Measurements on SnO (P4/nmm) find a volume of 18.13 Å³/atom (296 K, diffraction). When SnO (P2_1/c) is calculated with r²SCAN+U+rVV10, the volume is 19.1 Å³/atom.

We ran r²SCAN on CaTaWC (C2/m) and found that its volume is 20.5 Å³/atom.

When CuVF4 (P1) is calculated with r²SCAN+U, the volume is 12.3 Å³/atom.

When NiInC (P3m1) is calculated with r²SCAN, the volume is 14.7 Å³/atom.

When Ti2CrSn4 (Cmce) is calculated with r²SCAN, the volume is 21.1 Å³/atom.

We ran r²SCAN on LaMoGa (Cmcm) and found that its volume is 23.9 Å³/atom.

Experimentally, LiV2O4 (Fd-3m) has a volume of 10.00 Å³/atom (295 K, diffraction). When LiV2O4 spinel is calculated with r²SCAN, the volume is 9.9 Å³/atom.

When Cu(OH)Br (P2_1/c) is calculated with r²SCAN+rVV10, the volume is 14.7 Å³/atom.

When Fe3VSeS3 (Cc) is calculated with r²SCAN+D4, the volume is 15.4 Å³/atom.

When LaRe2As5 (P-1) (no spin) is calculated with r²SCAN+rVV10, the volume is 20.1 Å³/atom.

When Ni3HfO5 (P2_1/c) is calculated with r²SCAN+U, the volume is 10.4 Å³/atom.

When YCF7 (P2_1) is calculated with r²SCAN+rVV10, the volume is 13.1 Å³/atom.